Relaxed structures from a DFT study of interstitial Si in Sb2S3 (Pnma)

They can include metastable forms and reference structures, such as a clean host or a free molecule. Learned potentials proposed many of the starting structures, and made any amorphous part.

A periodic cell (S72Sb48Si, charge +3, atomic moments summing to 0.5 μB), relaxed in r2SCAN+rVV10:
121
Lattice="0 11.4668 -11.2231 0 -11.4668 -11.2231 -11.522 0 -11.2231" pbc="T T T"
S -11.498 -0.498 -29.849
Sb -11.365 3.058 -29.747
Sb -9.6 -1.165 -28.11
S -7.653 1.415 -27.092
S -11.498 1.478 -27.025
S -7.674 -2.314 -26.348
Sb -9.585 2.573 -25.897
S -9.626 -5.213 -25.582
S -9.542 6.188 -25.514
S -9.517 0.567 -24.259
S -5.775 0.56 -24.271
Sb -9.617 -3.22 -24.025
Sb -5.764 -3.222 -24.031
S -11.512 -8.034 -23.502
S -7.656 3.497 -23.381
S -7.726 -4.342 -22.756
S -7.626 7.125 -22.747
S -11.509 7.191 -22.744
Sb -7.717 1.106 -22.578
Sb -3.808 1.121 -22.536
Sb -9.308 -6.908 -21.781
Sb -6.067 4.581 -21.76
Sb -9.75 4.59 -21.638
S -9.593 -1.423 -21.416
S -5.785 -1.445 -21.423
S -1.921 -1.409 -21.418
S -9.574 10.023 -21.42
S -1.927 2.3 -20.801
S -9.673 2.282 -20.737
S -9.658 -9.078 -20.602
S -5.704 2.405 -20.564
Sb -11.512 -2.56 -20.188
Sb -3.843 -2.513 -20.166
Sb -11.516 8.954 -20.161
Sb -7.689 -2.532 -20.131
Sb -7.668 8.934 -20.127
S -7.56 -6.279 -19.944
S -3.766 -6.286 -19.926
S -7.811 5.188 -19.93
S -3.697 5.291 -19.799
S -7.708 -0.534 -18.596
S -3.861 -0.497 -18.625
Sb -4.022 3.051 -18.587
S -7.646 10.933 -18.596
Sb -7.591 -8.379 -18.46
Sb -7.787 3.082 -18.452
S -5.763 -3.445 -17.859
S -1.921 -3.409 -17.87
S -9.598 8.021 -17.862
S -9.615 -3.486 -17.826
S -5.739 7.98 -17.831
S -9.515 -7.272 -17.228
S -5.714 -7.217 -17.17
S -5.85 4.171 -17.233
S -9.662 4.25 -17.161
S -1.926 -7.196 -17.125
S -1.877 4.281 -17.147
Sb -5.756 -1.165 -16.884
Sb -1.917 -1.168 -16.853
Sb -9.589 -1.248 -16.803
Sb -5.763 10.215 -16.801
Sb -7.631 -4.561 -16.137
Sb -3.824 -4.55 -16.092
Sb -0.02 -4.55 -16.092
Sb -7.727 6.904 -16.143
Sb -11.44 -4.613 -15.922
S -7.718 1.407 -15.856
Sb -3.921 6.845 -15.929
S -3.837 -10.049 -15.804
S -3.864 1.468 -15.786
S -7.685 -2.311 -15.122
S -3.827 -2.28 -15.118
S -0.008 -2.279 -15.118
S -11.504 -2.344 -15.017
S -3.844 9.116 -15.034
Sb -5.782 2.567 -14.666
Sb -5.777 -8.892 -14.644
Sb -1.925 -8.896 -14.588
Sb -9.59 2.575 -14.635
S -5.732 -5.214 -14.354
S -1.921 -5.217 -14.332
Sb -1.934 2.491 -14.339
S -5.815 6.184 -14.298
S -1.92 6.191 -14.25
S -1.922 -10.956 -13.016
S -1.919 0.438 -13.003
S -9.595 0.566 -13.028
S -5.854 0.566 -13.027
Sb -9.599 -3.221 -12.805
Sb -5.742 -3.22 -12.797
Sb -1.918 -3.182 -12.815
Sb -1.92 8.268 -12.829
S -3.864 -8.038 -12.28
S -3.824 3.389 -12.294
S -0.016 3.392 -12.282
S -7.696 3.494 -12.171
S -3.823 -4.298 -11.543
S -0.011 -4.299 -11.544
S -3.853 7.188 -11.522
Sb -0.018 -10.334 -11.286
Sb -7.661 1.118 -11.329
Sb -3.858 1.147 -11.219
Sb -0.009 1.153 -11.201
Sb -1.926 -7.053 -10.861
Sb -1.923 4.534 -10.551
Sb -5.62 4.591 -10.414
S -1.915 -1.471 -10.22
S -5.763 -1.422 -10.189
S -1.924 2.241 -9.57
S -5.692 2.279 -9.518
Sb -3.84 -2.559 -8.966
S -0.081 5.179 -8.702
S -0.138 -6.196 -8.6
Si -1.906 -5.74 -7.479
S -3.811 -0.526 -7.425
S -0.02 -0.52 -7.429
Sb -3.805 3.131 -7.174
Sb -0.042 3.13 -7.174
S -1.911 -3.744 -6.83
Sb -1.912 -0.793 -5.756
S -0.01 1.415 -4.572

A periodic cell (S36Sb24Si, charge +2), relaxed in r2SCAN+rVV10 with forces of up to 0.39 eV/Å left:
61
Lattice="0 0 -11.2231 0 -11.4668 0 -11.522 0 0" pbc="T T T"
Sb -7.62 -10.318 -11.154
Sb -0.05 -10.308 -11.141
Sb -9.569 -6.961 -10.453
Sb -5.688 -6.898 -10.387
Sb -1.838 -6.944 -10.43
S -9.677 -1.569 -10.23
S -5.844 -1.474 -10.203
S -2.008 -1.484 -10.206
S -5.747 -9.226 -9.492
S -1.928 -9.233 -9.477
S -9.584 -9.197 -9.398
Sb -3.919 -2.566 -8.953
Sb -7.707 -2.607 -8.879
Sb -0.132 -2.604 -8.88
S -7.614 -6.29 -8.696
S -3.822 -6.336 -8.653
S -0.019 -6.312 -8.667
S -7.771 -0.563 -7.43
S -3.914 -0.572 -7.399
S -0.064 -0.559 -7.439
Sb -7.591 -8.352 -7.269
Sb -0.036 -8.372 -7.204
Sb -3.815 -8.358 -7.087
S -9.669 -3.496 -6.687
S -2.002 -3.474 -6.666
S -5.838 -3.455 -6.633
S -9.551 -7.137 -6.024
S -5.733 -7.288 -5.87
S -1.89 -7.271 -5.87
Sb -9.702 -1.232 -5.686
Sb -5.856 -1.176 -5.65
Sb -2.007 -1.221 -5.638
Sb -0.16 -4.579 -4.965
Sb -7.728 -4.445 -4.954
Sb -3.938 -4.61 -4.825
S -11.448 -10.095 -4.561
S -7.859 -10.161 -4.548
S -3.786 -10.047 -4.463
S -3.911 -2.312 -3.896
S -0.077 -2.346 -3.932
S -7.752 -2.242 -3.901
Sb -8.69 -7.452 -3.584
Si -9.673 -9.799 -3.418
Sb -5.674 -8.991 -3.161
Sb -1.864 -8.938 -3.175
S -9.757 -5.172 -3.153
S -1.994 -5.253 -3.14
S -5.824 -5.219 -3.125
S -9.635 -11.058 -1.73
S -5.795 -11.042 -1.734
S -1.865 -11.009 -1.733
Sb -5.802 -3.22 -1.588
Sb -1.958 -3.237 -1.613
Sb -9.642 -3.134 -1.286
S -3.848 -8.132 -1.12
S -11.497 -8.06 -0.938
S -7.689 -8.045 -0.916
S -7.704 -4.383 -0.302
S -0.055 -4.375 -0.29
S -3.878 -4.321 -0.341
Sb -3.818 -10.383 -0.041

A periodic cell (S36Sb24Si, charge +4), relaxed in r2SCAN+rVV10 with forces of up to 0.15 eV/Å left:
61
Lattice="0 0 -11.2231 0 -11.4668 0 -11.522 0 0" pbc="T T T"
Sb -5.78 -6.953 -10.565
Sb -9.629 -6.961 -10.369
Sb -1.922 -6.977 -10.376
S -1.831 -1.467 -10.243
S -9.745 -1.435 -10.229
S -5.76 -1.468 -10.134
Sb -0.001 -10.898 -9.839
S -5.771 -9.291 -9.592
S -9.595 -9.273 -9.315
S -1.952 -9.272 -9.306
Sb 0 -2.729 -8.911
S -7.703 -6.343 -8.753
S -3.847 -6.342 -8.755
Sb -7.656 -2.511 -8.759
Sb -3.844 -2.513 -8.804
S -0.005 -6.239 -8.645
S -0.021 -0.471 -7.566
S -7.721 -0.429 -7.39
S -3.801 -0.444 -7.397
Sb -11.508 -8.255 -7.085
Sb -7.607 -8.303 -7.086
Sb -3.897 -8.296 -7.097
S -5.776 -3.308 -6.789
S -9.624 -3.364 -6.656
S -1.883 -3.381 -6.644
S -9.516 -7.153 -5.887
S -1.975 -7.157 -5.888
S -5.752 -7.082 -5.901
Sb -5.759 -1.053 -5.722
Sb -9.505 -1.177 -5.517
Sb -2.026 -1.178 -5.543
Sb -11.5 -4.504 -4.884
Sb -7.654 -4.508 -4.827
Sb -3.816 -4.517 -4.827
S -0.032 -9.881 -4.685
S -7.676 -10 -4.567
S -3.902 -10.006 -4.571
S -3.837 -2.178 -3.957
S -7.683 -2.172 -3.942
S -11.511 -2.285 -3.837
Sb -9.593 -8.765 -3.474
Sb -1.976 -8.76 -3.49
Sb -5.782 -8.888 -3.25
S -1.945 -5.192 -3.157
S -9.544 -5.187 -3.148
S -5.745 -5.073 -3.13
S -9.739 -10.985 -1.963
S -1.814 -10.988 -1.959
S -5.768 -10.973 -1.783
Sb -9.573 -3.204 -1.573
Sb -1.893 -3.2 -1.577
Sb -5.738 -3.145 -1.384
Si -0.015 -10.208 -1.181
S -0.017 -8.118 -1.13
S -7.734 -8.068 -0.991
S -3.806 -8.063 -0.992
S -11.493 -4.343 -0.347
S -7.652 -4.321 -0.27
S -3.8 -4.314 -0.28
Sb -7.615 -10.316 -0.013
Sb -3.907 -10.325 -0.031

A periodic cell (S36Sb24Si, charge +4), relaxed in r2SCAN+rVV10 with forces of up to 0.13 eV/Å left:
61
Lattice="0 0 -11.2231 0 -11.4668 0 -11.522 0 0" pbc="T T T"
Sb -7.688 -10.3 -11.213
Sb -9.541 -6.873 -10.503
Sb -5.823 -6.891 -10.499
S -9.621 -1.393 -10.174
S -5.819 -1.395 -10.183
S -1.956 -1.378 -10.133
S -9.627 -9.151 -9.545
S -5.712 -9.148 -9.499
S -1.891 -9 -9.265
Sb -7.712 -2.575 -9.045
Sb -3.864 -2.518 -8.911
Sb -0.039 -2.52 -8.894
S -7.686 -6.255 -8.722
Si -1.859 -7.022 -8.484
S -11.467 -6.162 -8.546
S -3.806 -6.199 -8.502
S -7.7 -0.661 -7.297
S -11.499 -0.538 -7.306
S -3.907 -0.538 -7.316
Sb -7.671 -8.308 -7.206
Sb -4.046 -8.59 -7.082
Sb -11.268 -8.64 -6.96
S -1.933 -3.441 -6.651
S -9.648 -3.559 -6.507
S -5.741 -3.563 -6.515
S -1.845 -7.33 -6.247
S -9.496 -7.223 -5.852
S -5.822 -7.233 -5.891
Sb -9.606 -1.243 -5.581
Sb -5.803 -1.238 -5.592
Sb -1.947 -1.218 -5.612
Sb -11.418 -4.55 -4.902
Sb -3.954 -4.55 -4.929
Sb -7.688 -4.647 -4.732
S -11.464 -10.009 -4.595
S -3.913 -10.012 -4.609
S -7.69 -10.146 -4.525
S -7.694 -2.369 -3.767
S -3.807 -2.376 -3.797
S -0.06 -2.362 -3.794
Sb -9.528 -8.885 -3.357
Sb -5.831 -8.894 -3.376
Sb -1.951 -8.977 -3.285
S -5.742 -5.258 -3.065
S -9.63 -5.248 -3.052
S -1.91 -5.353 -2.785
S -1.92 -10.945 -1.829
S -9.638 -10.876 -1.72
S -5.706 -10.88 -1.723
Sb -9.593 -3.182 -1.604
Sb -5.761 -3.196 -1.61
Sb -1.921 -3.082 -1.567
S -11.511 -7.971 -1.184
S -3.84 -7.973 -1.17
S -7.65 -7.943 -0.929
Sb -1.9 -6.361 -0.476
S -7.678 -4.284 -0.295
S -3.812 -4.226 -0.215
S -0.011 -4.21 -0.21
Sb -11.502 -10.199 -0.01
Sb -3.837 -10.231 -0.044

A periodic cell (S36Sb24Si, charge +4), relaxed in r2SCAN+rVV10:
61
Lattice="0 0 -11.2231 0 -11.4668 0 -11.522 0 0" pbc="T T T"
Sb -5.74 -6.873 -10.512
Sb -1.745 -6.866 -10.544
Sb -9.539 -6.785 -10.42
S -1.847 -1.457 -10.112
S -9.572 -1.297 -10.125
S -5.842 -1.359 -10.036
S -1.873 -9.084 -9.471
S -5.673 -9.088 -9.422
S -9.525 -9.043 -9.395
Sb -7.777 -2.564 -8.913
Sb -11.433 -2.543 -8.909
S -11.485 -6.177 -8.702
S -7.593 -6.162 -8.701
Sb -3.675 -2.57 -8.691
S -3.78 -6.165 -8.508
Sb -3.724 -8.426 -7.352
Sb -7.705 -8.276 -7.371
S -3.844 -0.531 -7.364
S -7.618 -0.618 -7.263
S -11.465 -0.536 -7.302
Sb -11.452 -8.238 -7.217
S -1.939 -3.401 -6.754
S -5.814 -3.531 -6.728
S -9.635 -3.508 -6.458
S -5.648 -7.348 -5.95
S -1.877 -7.283 -5.852
S -9.535 -7.163 -5.934
Sb -4.114 -5.289 -5.94
Sb -1.861 -1.169 -5.646
Sb -5.741 -1.303 -5.507
Sb -9.538 -1.136 -5.539
Sb -7.85 -4.589 -4.904
Sb -0.027 -4.536 -4.77
S -7.644 -10.064 -4.588
S -11.466 -10.043 -4.584
S -3.807 -10.1 -4.538
S -7.613 -2.354 -3.883
S -0.046 -2.261 -3.817
S -3.805 -2.324 -3.591
Sb -9.537 -8.895 -3.432
Sb -1.897 -8.916 -3.387
S -5.409 -5.495 -3.399
Sb -5.704 -8.934 -3.314
S -9.643 -5.171 -3.071
S -1.875 -5.121 -2.762
Si -3.853 -4.291 -2.806
S -5.74 -10.898 -1.707
S -1.817 -10.92 -1.732
S -9.545 -10.841 -1.738
Sb -9.49 -3.103 -1.553
Sb -1.592 -2.802 -1.425
Sb -5.933 -2.46 -1.09
S -3.782 -8.012 -1.044
S -7.584 -7.885 -0.954
S -11.469 -7.905 -0.934
S -3.946 -4.014 -0.614
S -7.577 -4.208 -0.347
S -11.331 -4.163 -0.213
Sb -11.469 -10.244 -0.06
Sb -7.659 -10.183 -0.007
Sb -3.764 -10.232 -0.012

A periodic cell (S36Sb24Si), relaxed in r2SCAN+rVV10 with forces of up to 0.18 eV/Å left:
61
Lattice="0 0 -11.2231 0 -11.4668 0 -11.522 0 0" pbc="T T T"
Sb -3.814 -10.231 -11.14
Sb -5.743 -6.797 -10.356
Sb -1.919 -6.891 -10.318
Sb -9.59 -6.864 -10.234
S -9.544 -1.483 -10.166
S -1.872 -1.481 -10.133
S -5.725 -1.43 -10.12
S -1.851 -9.182 -9.388
S -5.743 -9.03 -9.261
S -9.55 -9.101 -9.207
Sb -11.465 -2.603 -8.903
Sb -7.62 -2.573 -8.9
Sb -3.807 -2.565 -8.875
S -11.511 -6.212 -8.507
S -7.697 -6.232 -8.477
S -3.667 -6.19 -8.539
Sb -7.629 -8.442 -7.349
S -11.463 -0.605 -7.343
S -7.645 -0.589 -7.316
S -3.765 -0.576 -7.333
Sb -11.491 -8.365 -7.216
Sb -3.842 -8.309 -7.221
S -9.536 -3.53 -6.579
S -5.686 -3.521 -6.588
S -1.855 -3.517 -6.58
S -9.555 -7.348 -5.831
S -5.716 -7.297 -5.833
S -1.942 -7.197 -5.812
Sb -9.554 -1.278 -5.584
Sb -5.705 -1.266 -5.581
Sb -1.848 -1.252 -5.599
Sb -11.445 -4.659 -4.87
Sb -7.57 -4.636 -4.834
Sb -3.757 -4.607 -4.814
S -3.95 -10.123 -4.582
S -0.286 -9.958 -4.582
S -7.674 -10.268 -4.362
S -11.45 -2.425 -3.859
S -7.61 -2.356 -3.86
S -3.775 -2.337 -3.816
Sb -2.129 -8.704 -3.602
Sb -10.485 -8.029 -3.473
Sb -5.768 -8.882 -3.442
S -9.475 -5.232 -3.069
S -1.846 -5.232 -3.061
S -5.682 -5.236 -3.049
Si -8.923 -9.995 -2.606
S -10.29 -0.077 -2.195
S -2.083 -10.859 -1.688
S -5.656 -10.847 -1.696
Sb -1.825 -3.205 -1.566
Sb -9.508 -3.203 -1.463
Sb -5.67 -3.213 -1.529
S -11.406 -8.112 -0.84
S -3.874 -7.903 -0.766
S -7.535 -7.694 -0.805
Sb -7.626 -10.096 -0.302
S -11.434 -4.335 -0.276
S -3.742 -4.301 -0.276
Sb -0.116 -10.474 -0.188
S -7.568 -4.307 -0.221

A periodic cell (S72Sb48Si), relaxed in r2SCAN+rVV10:
121
Lattice="0 11.4668 -11.2231 0 -11.4668 -11.2231 -11.522 0 -11.2231" pbc="T T T"
Sb -9.602 -1.173 -28.083
S -7.771 1.408 -26.992
S -7.67 -2.283 -26.33
Sb -9.667 2.565 -25.728
S -9.615 6.18 -25.577
S -9.555 -5.13 -25.533
S -9.639 0.544 -24.175
S -5.827 0.543 -24.202
Sb -5.753 -3.164 -24.044
Sb -9.612 -3.123 -23.96
S -11.47 -8.138 -23.388
S -7.735 3.462 -23.389
S -7.675 -4.223 -22.734
S -7.69 7.14 -22.737
Sb -7.719 1.172 -22.47
Sb -3.889 1.16 -22.467
Sb -5.778 4.552 -21.681
Sb -9.639 4.584 -21.61
Sb -9.635 -6.831 -21.529
S -9.621 -1.437 -21.382
S -5.76 -1.423 -21.37
S -1.919 -1.434 -21.4
S -9.596 10.033 -21.421
S -1.922 2.24 -20.722
S -9.643 2.322 -20.616
S -5.84 2.323 -20.605
S -9.616 -9.06 -20.527
Sb -7.691 8.948 -20.163
Sb -7.68 -2.535 -20.125
Sb -3.838 -2.524 -20.123
Sb -11.503 8.947 -20.146
S -3.837 5.171 -19.907
S -7.75 -6.144 -19.831
S -3.732 -6.109 -19.812
S -7.741 5.205 -19.825
S -7.711 -0.531 -18.579
S -3.841 -0.519 -18.59
S -0.006 -0.508 -18.6
S -7.697 10.954 -18.607
Sb -7.764 -8.297 -18.507
Sb -7.639 3.092 -18.548
Sb -0.005 3.15 -18.461
Sb -3.796 3.123 -18.397
S -9.619 -3.476 -17.852
S -5.766 -3.461 -17.852
S -5.765 8.015 -17.851
S -1.918 -3.443 -17.821
S -9.614 8.03 -17.836
S -9.659 -7.247 -17.133
S -5.805 -7.163 -17.125
S -1.994 -7.146 -17.088
S -5.76 4.147 -17.123
S -9.601 4.208 -17.119
S -1.97 4.246 -17.091
Sb -5.78 10.28 -16.872
Sb -9.636 -1.231 -16.834
Sb -5.768 -1.209 -16.84
Sb -1.917 -1.176 -16.848
Sb -7.696 -4.618 -16.088
Sb -3.863 -4.567 -16.078
Sb -0.016 -4.527 -16.073
Sb -7.66 6.919 -16.092
Sb -3.832 6.886 -16.078
S -4.045 -10.073 -15.837
S -3.826 1.405 -15.737
S -0.053 1.412 -15.701
S -7.65 1.269 -15.61
S -7.702 -2.34 -15.115
S -3.86 -2.297 -15.084
S -0.003 -2.274 -15.069
S -3.845 9.156 -15.093
Sb -2.211 -8.733 -14.832
Sb -10.546 3.475 -14.762
Sb -5.904 -8.915 -14.574
Sb -5.703 2.59 -14.596
Sb -1.929 2.582 -14.486
S -5.777 -5.226 -14.321
S -1.927 -5.19 -14.317
S -1.932 6.236 -14.331
S -5.768 6.266 -14.32
Si -8.956 1.505 -13.897
S -10.301 -0.067 -13.493
S -2.126 -10.888 -13.031
S -5.694 0.634 -12.929
S -1.999 0.591 -12.897
Sb -9.612 -3.258 -12.816
Sb -5.787 -3.215 -12.784
Sb -1.939 -3.172 -12.808
Sb -1.913 8.279 -12.829
S -0.01 3.474 -12.197
S -3.962 -7.991 -12.123
S -3.877 3.563 -12.118
S -7.578 3.82 -12.107
Sb -7.71 1.417 -11.59
Sb -0.168 -10.496 -11.479
S -3.855 -4.291 -11.534
S -0.007 -4.272 -11.546
S -3.831 7.217 -11.548
S -0.015 7.165 -11.532
Sb -0.052 1.218 -11.223
Sb -3.871 1.306 -11.11
Sb -1.981 -6.942 -10.415
Sb -5.824 4.734 -10.421
Sb -1.977 4.682 -10.364
S -5.78 -1.409 -10.184
S -1.94 -1.432 -10.173
S -1.924 2.388 -9.413
S -5.766 2.492 -9.372
Sb -3.869 -2.533 -8.933
Sb -0.029 -2.544 -8.912
S -0.114 -6.227 -8.628
S -0.006 5.275 -8.613
S -3.845 -0.523 -7.397
S -0.021 -0.532 -7.378
Sb -3.972 3.26 -7.268
Sb -0.08 3.189 -7.202
S -1.944 -3.471 -6.642
Sb -1.94 -1.21 -5.647
Sb -0.018 -4.662 -4.912
S -0.32 1.554 -4.637
S -0.017 -2.408 -3.93

A periodic cell (S36Sb24Si), relaxed in r2SCAN+rVV10 with forces of up to 0.13 eV/Å left:
61
Lattice="0 0 -11.2231 0 -11.4668 0 -11.522 0 0" pbc="T T T"
Sb -3.842 -10.248 -11.179
Sb -1.897 -6.91 -10.605
Sb -5.683 -6.917 -10.542
Sb -9.552 -6.853 -10.387
S -9.713 -1.404 -10.183
S -1.565 -1.307 -10.224
S -6.06 -1.467 -10.098
S -5.706 -9.158 -9.478
S -1.898 -9.154 -9.535
Si -3.57 -1.037 -9.454
S -9.574 -9.126 -9.431
Sb -4.605 -3.426 -9.315
Sb -7.931 -2.672 -9.024
Sb -11.488 -2.62 -8.893
S -3.756 -6.284 -8.755
S -11.488 -6.207 -8.708
S -7.642 -6.22 -8.691
S -7.789 -0.612 -7.36
S -3.74 -0.313 -7.43
S -11.501 -0.573 -7.327
Sb -11.482 -8.213 -7.195
Sb -7.618 -8.246 -7.201
Sb -3.781 -8.254 -7.097
S -1.968 -3.45 -6.592
S -5.753 -3.442 -6.565
S -9.635 -3.447 -6.457
S -9.543 -7.172 -5.902
S -5.702 -7.125 -5.907
S -1.867 -7.111 -5.886
Sb -5.874 -1.177 -5.657
Sb -1.921 -1.182 -5.634
Sb -9.639 -1.116 -5.611
Sb -0.028 -4.536 -4.859
Sb -7.716 -4.57 -4.83
Sb -3.84 -4.53 -4.85
S -7.66 -10.021 -4.576
S -0.004 -10 -4.556
S -3.826 -9.984 -4.543
S -7.622 -2.258 -3.853
S -3.87 -2.278 -3.808
S -0.06 -2.277 -3.819
Sb -9.585 -8.926 -3.329
Sb -5.742 -8.949 -3.24
Sb -1.912 -8.896 -3.231
S -9.591 -5.165 -3.081
S -5.787 -5.179 -3.07
S -1.933 -5.148 -3.044
S -9.556 -10.94 -1.79
S -1.896 -10.943 -1.759
S -5.757 -10.993 -1.743
Sb -5.816 -3.087 -1.748
Sb -1.82 -3.062 -1.69
Sb -9.614 -3.148 -1.547
S -11.485 -7.965 -1.06
S -3.822 -7.773 -1.121
S -7.645 -7.998 -1.005
S -3.845 -4.197 -0.391
S -11.508 -4.241 -0.305
S -7.707 -4.232 -0.302
Sb -7.697 -10.262 -0.039
Sb -0.001 -10.232 -0.042

A periodic cell (S36Sb24Si, charge +4), relaxed in HSE06:
61
Lattice="0 0 -11.2231 0 -11.4668 0 -11.522 0 0" pbc="T T T"
Sb -1.918 -7.021 -10.887
Sb -9.454 -6.884 -10.583
Sb -5.904 -6.878 -10.583
S -9.6 -1.371 -10.175
S -5.782 -1.358 -10.184
S -1.936 -1.404 -10.2
S -1.924 -9.132 -9.622
S -9.706 -9.043 -9.458
S -5.634 -9.028 -9.424
Sb -3.86 -2.501 -8.99
Sb -0.006 -2.504 -8.976
Sb -7.687 -2.456 -8.894
S -7.683 -6.272 -8.786
S -3.679 -6.174 -8.599
S -0.142 -6.177 -8.623
Si -1.906 -5.69 -7.514
S -7.682 -0.512 -7.355
Sb -3.956 -8.361 -7.333
Sb -11.387 -8.348 -7.307
Sb -7.669 -8.348 -7.29
S -3.758 -0.603 -7.3
S -0.1 -0.611 -7.302
S -1.909 -3.704 -6.895
S -9.585 -3.431 -6.603
S -5.764 -3.437 -6.601
S -9.553 -7.261 -6.009
S -5.779 -7.271 -6.019
S -1.875 -7.147 -5.962
Sb -9.594 -1.189 -5.621
Sb -5.779 -1.191 -5.626
Sb -1.934 -0.85 -5.472
Sb -7.674 -4.462 -4.978
S -7.708 -10.04 -4.656
Sb -11.463 -4.562 -4.735
Sb -3.878 -4.57 -4.743
S -3.84 -9.979 -4.584
S -0.038 -9.944 -4.597
S -3.74 -2.256 -3.976
S -0.102 -2.244 -3.974
S -7.684 -2.276 -3.902
Sb -9.592 -8.862 -3.507
Sb -5.805 -8.884 -3.503
Sb -1.947 -8.941 -3.193
S -5.73 -5.153 -3.115
S -1.91 -5.183 -3.057
S -9.612 -5.144 -3.107
S -1.929 -10.948 -1.76
S -9.557 -10.807 -1.796
S -5.819 -10.813 -1.794
Sb -9.602 -3.16 -1.564
Sb -5.73 -3.168 -1.573
Sb -1.903 -3.168 -1.552
S -3.852 -8.039 -1.07
S -0.002 -8.045 -1.075
S -7.671 -7.907 -0.915
S -7.659 -4.258 -0.354
S -11.498 -4.24 -0.3
S -3.823 -4.232 -0.294
Sb -7.695 -10.366 -0.173
Sb -3.825 -10.301 -0.01
Sb -0.022 -10.296 -0.005

A periodic cell (S36Sb24Si, charge +3, net moment 1 μB), relaxed in HSE06:
61
Lattice="0 0 -11.2231 0 -11.4668 0 -11.522 0 0" pbc="T T T"
Sb -1.921 -7.016 -10.891
Sb -9.454 -6.873 -10.578
Sb -5.905 -6.861 -10.568
S -9.585 -1.372 -10.195
S -5.808 -1.363 -10.202
S -1.938 -1.388 -10.204
S -1.923 -9.132 -9.628
S -9.714 -9.039 -9.452
S -5.63 -9.024 -9.408
Sb -3.872 -2.461 -8.979
Sb 0 -2.471 -8.972
Sb -7.689 -2.458 -8.899
S -7.688 -6.281 -8.765
S -3.676 -6.201 -8.597
S -0.141 -6.201 -8.619
Si -1.903 -5.689 -7.517
S -3.832 -0.501 -7.381
S -0.025 -0.515 -7.381
Sb -11.395 -8.365 -7.287
Sb -7.671 -8.368 -7.293
Sb -3.945 -8.391 -7.331
S -7.682 -0.524 -7.34
S -1.915 -3.705 -6.888
S -9.6 -3.429 -6.605
S -5.749 -3.433 -6.605
S -9.553 -7.269 -6.008
S -5.778 -7.29 -6.026
S -1.866 -7.143 -5.955
Sb -1.929 -0.859 -5.684
Sb -9.603 -1.203 -5.601
Sb -5.772 -1.202 -5.607
Sb -7.673 -4.48 -4.962
Sb -11.45 -4.536 -4.707
Sb -3.889 -4.544 -4.713
S -7.709 -10.041 -4.649
S -3.877 -9.996 -4.578
S -0.012 -9.966 -4.586
S -7.682 -2.28 -3.912
S -3.826 -2.277 -3.869
S -0.011 -2.264 -3.87
Sb -5.82 -8.852 -3.513
Sb -9.579 -8.837 -3.502
Sb -1.951 -8.987 -3.235
S -9.57 -5.185 -3.105
S -5.769 -5.189 -3.108
S -1.907 -5.186 -3.045
S -1.932 -10.96 -1.754
S -9.549 -10.792 -1.789
S -5.823 -10.791 -1.79
Sb -9.591 -3.189 -1.575
Sb -5.732 -3.191 -1.584
Sb -1.902 -3.153 -1.589
S -3.856 -8.03 -1.062
S 0.001 -8.039 -1.073
S -7.667 -7.902 -0.889
S -7.656 -4.307 -0.323
S -11.499 -4.229 -0.317
S -3.82 -4.226 -0.311
Sb -7.693 -10.365 -0.159
Sb -3.825 -10.297 -0.018
Sb -0.022 -10.289 -0.004

A periodic cell (S36Sb24Si, charge +2), relaxed in HSE06:
61
Lattice="0 0 -11.2231 0 -11.4668 0 -11.522 0 0" pbc="T T T"
Si -0.004 -9.48 -10.811
Sb -5.724 -6.972 -10.539
Sb -9.536 -6.785 -10.47
Sb -1.914 -6.771 -10.441
S -9.636 -1.43 -10.075
S -5.78 -1.437 -10.119
S -1.932 -1.439 -10.079
S -9.758 -9.172 -9.609
S -5.767 -9.229 -9.569
S -1.762 -9.161 -9.595
S -7.683 -6.341 -8.761
S -3.823 -6.341 -8.753
Sb -7.663 -2.492 -8.804
Sb -3.896 -2.487 -8.809
Sb -0.019 -2.527 -8.809
S -11.512 -6.222 -8.733
S -7.679 -0.517 -7.299
S -3.85 -0.515 -7.296
S -0.011 -0.544 -7.287
Sb -7.67 -8.279 -7.132
Sb -3.832 -8.284 -7.125
Sb -11.508 -8.198 -7.134
S -9.585 -3.41 -6.556
S -5.759 -3.395 -6.592
S -1.932 -3.417 -6.545
S -5.748 -7.147 -5.997
S -9.57 -7.138 -5.917
S -1.923 -7.135 -5.925
Sb -9.607 -1.178 -5.559
Sb -5.768 -1.172 -5.577
Sb -1.917 -1.174 -5.566
Sb -11.515 -4.518 -4.852
Sb -7.684 -4.529 -4.81
Sb -3.822 -4.533 -4.801
S -7.671 -9.9 -4.584
S -3.888 -9.895 -4.591
S -0.026 -9.946 -4.61
S -11.51 -2.29 -3.852
S -7.674 -2.304 -3.826
S -3.85 -2.315 -3.804
Sb -1.932 -8.868 -3.359
Sb -9.633 -8.879 -3.345
Sb -5.78 -8.825 -3.294
S -9.593 -5.2 -3.11
S -5.758 -5.219 -3.088
S -1.898 -5.193 -3.106
S -9.464 -11.032 -2.022
S -2.092 -11.014 -2.017
S -5.771 -10.897 -1.815
Sb -5.746 -3.259 -1.556
Sb -1.915 -3.241 -1.554
Sb -9.574 -3.267 -1.539
S -7.712 -8.037 -1.021
S -3.824 -8.04 -1.012
S -0.002 -7.957 -1.033
Sb -0.027 -0.313 -0.76
S -11.514 -4.288 -0.268
S -7.678 -4.321 -0.265
S -3.81 -4.297 -0.279
Sb -7.655 -10.31 -0.113
Sb -3.905 -10.309 -0.102
